First-principles data

Sb₃As (R-3m, No. 166), +3% biaxial strain in the (0001) plane, other dimensions held; HSE06; calculated Eg: 0.00 eV
SnSSe (C2/m), -0.75% uniaxial strain along [010]; HSE06@PBE; calculated Eg: 1.38 eV [measured: SnSSe (alloy, P-3m1): band gap 1.59 eV (nanostructure, diffuse reflectance)]
TiO₂ (Fm-3m, No. 225), on the lattice of HfO2; LDA; calculated Eg: 0.90 eV [measured: unstrained TiO2 (phase not stated): band gap 3.0 eV (bulk)]
ordered W₀.₅Mo₀.₅SSe (Cm, No. 8); PBE+D3(BJ); calculated Eg: 0.72 eV [measured: W0.5Mo0.5SSe (alloy, P63/mmc): optical gap 1.74 eV (nanostructure, UV-Vis absorbance)]
ordered In₀.₅Al₁.₅O₃ (R3, No. 146); GW (G0W0 from PBE); calculated Eg: 5.83 eV
ZrSi₃C₂Ge₂ (R3m, No. 160), at 4 GPa; GFN1-xTB (tight binding); calculated Eg: 0.00 eV
Al₂AsSbO₈ (P222, No. 16); r2SCAN; calculated Eg: 3.05 eV
FeSi-type RuSi (P213); HSE06 (remark: doubtful: the step to a band edge, which was taken from another method's bands, may not hold here); calculated Eg: 0.73 eV [measured: band gap 0.26 eV (electrical transport)]
Pd₂CoNiGe₂ (P-6m2, No. 187); optB86b-vdW; calculated Eg: 0.00 eV
ordered ZrSn₀.₅Ge₀.₅O₄ (Cmm2, No. 35); LDA; calculated Eg: 2.29 eV
CaCdF₄ (P4/mmm, No. 123), +1.6% biaxial strain in the (100) plane, other dimensions held; HSE06; calculated Eg: 6.02 eV
cubic BaCl₂ (Fm-3m, No. 225), +1.5% uniaxial strain along [001], other dimensions held; PBE; calculated Eg: 5.44 eV
MgCdNF (P3m1, No. 156), -1.5% biaxial strain in the (0001) plane; r2SCAN; calculated Eg: 0.00 eV
VPtSi (F-43m), on the lattice of VRuSi; SCAN; calculated Eg: 0.00 eV
Cd₂ZnTe₃ (Cm, No. 8), +1% uniaxial strain along [001]; mBJ; calculated Eg: 1.69 eV
rocksalt CsCl (Fm-3m, No. 225); PBE0; calculated Eg: 6.92 eV [measured: CsCl (Pm-3m): band gap 8.3 eV]